Calculated properties

Crystal  Space group  System  Theory  Result  experiment
Co4Ga  I4/m  -1.2% biaxial strain in the (001) plane  DFT-PBEsol  lattice parameter along the a axis 5.480 angstrom; lattice parameter c 3.574 angstrom; volumetric mass density 9.454 g/cm3; average nearest-neighbor distance 2.406 angstrom; shortest bond length from Ga to its first coordination sphere 2.470 angstrom; longest center-to-vertex distance in the Ga coordination polyhedron 2.495 angstrom  -
VWZn intermetallic  P3m1, trigonal  +1% biaxial strain in the (11-20) plane  DFT-r2SCAN  lattice parameter along the a axis 4.428 angstrom; lattice parameter c 2.593 angstrom; volumetric mass density 11.42 g/cm3; average nearest-neighbor distance 2.593 angstrom; shortest bond length from Zn to its first coordination sphere 2.593 angstrom; longest center-to-vertex distance in the Zn coordination polyhedron 3.121 angstrom  -
VSn2S4Se2  Cm, monoclinic  spins ferromagnetic  rVV10  lattice parameter along the a axis 13.65 angstrom; unit-cell parameter b 3.675 angstrom; lattice parameter c 8.699 angstrom; volumetric mass density 4.488 g/cm3; average nearest-neighbor distance 2.519 angstrom; lattice angle β of the conventional cell 103.0 °  -
RuMo4Ni intermetallic  P3m1, trigonal  at 2.5 GPa  DFT-r2SCAN  lattice parameter along the a axis 2.715 angstrom; lattice parameter c 13.66 angstrom; volumetric mass density 10.35 g/cm3; average nearest-neighbor distance 2.674 angstrom; shortest bond length from Mo to its first coordination sphere 2.627 angstrom; longest center-to-vertex distance in the Mo coordination polyhedron 2.929 angstrom  -
Ti2SnS3Se3  P3m1, trigonal  -  r2SCAN+rVV10  lattice parameter along the a axis 3.570 angstrom; lattice parameter c 17.96 angstrom; volumetric mass density 4.586 g/cm3; average nearest-neighbor distance 2.529 angstrom; shortest bond length from Se to its first coordination sphere 2.557 angstrom; longest center-to-vertex distance in the Se coordination polyhedron 2.582 angstrom  -
M-niobium(V) oxide  I4/mmm, tetragonal  -2% uniaxial strain along [110]  DFT-HSE06  lattice parameter along the a axis 20.22 angstrom; lattice parameter c 3.807 angstrom; volumetric mass density 4.540 g/cm3; average nearest-neighbor distance 1.843 angstrom; shortest bond length from O to its first coordination sphere 1.749 angstrom; longest center-to-vertex distance in the O coordination polyhedron 2.014 angstrom  unstrained Nb2O5 (M, I4/mmm): a = 20.44, c = 3.832 Å (X-ray powder diffraction), density = 4.4 g/cm³ (X-ray density)
chalcopyrite cadmium germanium phosphide  I-42d, tetragonal  I-42d order  DFT-PBEsol  lattice parameter along the a axis 5.716 angstrom; lattice parameter c 10.84 angstrom; volumetric mass density 4.632 g/cm3; average nearest-neighbor distance 2.386 angstrom  CdGeP2 (I-42d): a = 5.741, c = 10.775 Å; CdGeP2 (chalcopyrite, I-42d): density = 4.618 g/cm³ (X-ray)
RbNa5As2  Immm  -1% biaxial strain in the (010) plane  DFT-HSE06  lattice parameter along the a axis 4.939 angstrom; unit-cell parameter b 8.976 angstrom; lattice parameter c 11.37 angstrom; volumetric mass density 2.309 g/cm3; average nearest-neighbor distance 3.018 angstrom; shortest bond length from Rb to its first coordination sphere 3.785 angstrom  -
CaCrRh2 intermetallic  P4/mmm, tetragonal  at 9 GPa  DFT-PBEsol  lattice parameter along the a axis 2.889 angstrom; lattice parameter c 7.141 angstrom; volumetric mass density 8.298 g/cm3; average nearest-neighbor distance 2.603 angstrom; shortest bond length from Cr to its first coordination sphere 2.507 angstrom; longest center-to-vertex distance in the Cr coordination polyhedron 2.507 angstrom  -
SnSi6C3Ge4  Cm  +1.5% uniaxial strain along [100]  DFT-PBEsol  lattice parameter along the a axis 11.11 angstrom; unit-cell parameter b 3.160 angstrom; lattice parameter c 12.97 angstrom; volumetric mass density 4.498 g/cm3; average nearest-neighbor distance 2.143 angstrom; shortest bond length from Ge to its first coordination sphere 2.319 angstrom  -
barium iridium oxide (BaIrO2)  Cmcm, orthorhombic  -  DFT-r2SCAN  lattice parameter along the a axis 5.687 angstrom; unit-cell parameter b 9.409 angstrom; lattice parameter c 5.156 angstrom; volumetric mass density 8.703 g/cm3; average nearest-neighbor distance 2.205 angstrom; shortest bond length from O to its first coordination sphere 2.029 angstrom  -
molybdenum rhenium sulfide (MoReS4)  P2_1/m, monoclinic  at 4 GPa  r2SCAN+D3(BJ)  lattice parameter along the a axis 5.641 angstrom; unit-cell parameter b 3.137 angstrom; lattice parameter c 11.60 angstrom; volumetric mass density 6.698 g/cm3; average nearest-neighbor distance 2.372 angstrom; shortest bond length from S to its first coordination sphere 2.328 angstrom  -